DFT results

Task: estimate the r2SCAN meta-GGA result for C15 YRh2.
Answer: ω_ln 14.2 meV and electron–phonon coupling constant times mean square phonon energy in r2SCAN 77 meV²

Task: estimate the HSE06 hybrid DFT result for NaCo(CO3)2 (space group P-3).
Answer: calculated E_g^dir 4.20 eV

Q: What does r2SCAN meta-GGA give for rock-salt YSb (space group Fm-3m)?
A: The phonon-limited resistivity at 300 K along the most conductive direction (r2SCAN) is 24.29 micro-ohm cm, the resistivity anisotropy ρ_max/ρ_min (r2SCAN) is 1, the phonon contribution to the resistivity at 77 K (Ziman formula, r2SCAN meta-GGA) is 3.85 micro-ohm cm, the r2SCAN phonon-limited TCR at 300 K is 0.36 % per K, the Drude relaxation time at 300 K (r2SCAN) is 45.4 fs and the Drude plasma frequency calculated with r2SCAN is 2.11 eV.

Q: What does r2SCAN meta-GGA give for osmium diantimonide (space group I4/mcm)?
A: The E_form is 0.35 eV atom⁻¹.
When OsSb2 (Pnnm) is measured, the formation enthalpy is -22.2 kJ/mol, or -0.0767 eV/atom (powder, high-temperature direct synthesis calorimetry).

Task: estimate the r2SCAN meta-GGA result for Al2Se3 (space group Cc).
Answer: crystal density 3.81 g/cm³, energy relative to the most stable decomposition products -44 meV atom⁻¹ and cohesive energy (E_coh) 3.96 eV atom⁻¹
Experimentally, Al2Se3 (Cc) has a density of 3.91 g/cm³ (monoclinic). Experimentally, Al2Se3 (phase not stated) has a cohesive energy of 3.93 eV per atom (heats of formation).

Task: estimate the r2SCAN meta-GGA result for KWB3O8 (space group P1).
Answer: E_form -2.46 eV atom⁻¹

Q: What does r2SCAN+rVV10 give for indium selenide chloride (space group Pmmn)?
A: The average electron effective mass is 0.32 m0.

Q: What does HSE06 hybrid DFT give for RaCa2F6 (space group Immm)?
A: The ion-clamped dielectric constant is 2.18, the frequency of the lowest-lying optical mode is 95 cm-1 and the maximum vibrational wavenumber is 414 cm-1.

Q: What does DD-RSH-CAM with spin-orbit coupling give for K2PbH2S3 (space group P1)?
A: The calculated bandgap energy is 3.29 eV.

Task: estimate the r2SCAN+D4 result for Ho5O7Cl (space group R-3m).
Answer: volume 14.4 Å³ per atom

Q: What does r2SCAN+rVV10 give for Cs2NaBiCl6 (space group I4/m)?
A: The highest zone-centre vibrational wavenumber excluding the longitudinal-optical (LO) shift is 283 cm-1, the frequency of the most intense Raman mode in the 120–400 cm⁻¹ range is 283 cm-1, the absolute Raman efficiency of the dominant line in the 120–400 cm⁻¹ window is 122.8 10⁻⁹ per cm and steradian, the total Raman scattering efficiency in the 120–400 cm⁻¹ range (excluding LO modes) is 127.7 10⁻⁹ per cm and steradian and the integrated intensity of the strongest Raman peak between 120 and 400 cm⁻¹ relative to the whole spectrum is 18 %.
When Cs2NaBiCl6 (Fm-3m) is measured, the highest zone-centre phonon is 286 cm⁻¹ (film, Raman).

Q: What does r2SCAN+rVV10 give for TlPb2S2Cl (space group Cmme)?
A: The net magnetization is 0.00 μB per atom.

Task: estimate the HSE06 hybrid DFT result for lead magnesium tungstate (space group R3).
Answer: E_form -1.88 eV atom⁻¹

Q: What does r2SCAN meta-GGA give for SrAlSi (space group P-6m2)?
A: The hyperbolic bandwidth is 0.15 eV, the CIE 1976 a,b chroma is 6, the CIE L* is 68, the a* value is -6, the b* is -2 and the lowest plasma energy ħω_p over all polarisations is 3.18 eV.

Task: estimate the r2SCAN, of the electrons alone, at long wavelengths result for K2PdSb2 (space group Cmcm).
Answer: birefringence 0.484 and real part of the refractive index 3.138

Q: What does r2SCAN+rVV10 give for yttrium metaborate (space group Ibam)?
A: The crystal density is 3.72 g/cm³ and the cohesive energy (E_coh) is 7.05 eV atom⁻¹.